Crystal & Symmetry & System & observed & Functional & Calculated E_g [eV] \\
\hline
BaSnGe & P3m1 & start: HSE06 & - & GW (G0W0 from HSE06) & 0.2 \\
rhombohedral MgBe12C5N2 & R-3m & - & - & an optimally tuned hybrid & 2.5 \\
Cs2CaBeCl6 & Fm-3m & - & - & DFT (r2SCAN) & 5.5 \\
tetragonal Gd2YMg2Si3O11N & I-4 & - & - & hybrid DFT (HSE06) & 3.7 \\
rhombohedral Na8HfSi6O18 & R-3m & - & - & hybrid DFT (HSE06) & 6.3 \\
cubic KLa3B24 & Im-3m & - & - & DFT (r2SCAN) & 0.0 \\
orthorhombic NiPbBi2 & Pnma & - & - & DFT (PBEsol) & 0.0 \\
monoclinic CsLa18O27 & C2/m & - & - & DFT (r2SCAN) & 0.0 \\
orthorhombic BaS & Cmcm & - & BaS (rock salt, Fm-3m): band gap = 3.78 eV (indirect) & HSE06+D3 & 2.9 \\
cubic Zn4B6O12Se & I-43m & - & band gap = 4.42 eV (optical) & DFT (r2SCAN) & 5.1 \\
tetragonal RbKAgSeCl & P4/nmm & - & - & r2SCAN+rVV10 & 1.0 \\
hexagonal NiMo4S8 & P6_3mc & - & - & hybrid DFT (HSE06) & 0.6 \\
SrAl2ThO6 & Cmcm & - & - & PBE0 & 6.5 \\
tetragonal ScTaO4 & I4_1md & - & - & DFT (r2SCAN) & 3.7 \\
tetragonal SrO2 & I4/mmm & - & - & r2SCAN0 & 5.6 \\
SrGa4O7 & C2/c & - & - & hybrid DFT (HSE06) & 4.3 \\
monoclinic Sr4Zr3Ti3O16 & C2 & - & - & DFT (r2SCAN) & 2.6 \\
tetragonal ZrAu & P4mm & - & - & DFT (r2SCAN) & 0.0 \\
rhombohedral CaCdSe2 & R-3m & - & - & hybrid DFT (HSE06) & 2.6 \\
rhombohedral ThNH & R-3m & - & - & r2SCANh & 2.7 \\
trigonal Sr5V3O13 & P-3 & - & - & r2SCAN+U & 2.5 \\
rhombohedral Ga28As6P21N & R3 & - & - & r2SCANh & 1.9 \\
NiW4S8 & P63mc & - & - & hybrid DFT (HSE06) & 0.7 \\
tetragonal YCuTh2O5Se & P4/nmm & - & - & hybrid DFT (HSE06) & 2.5 \\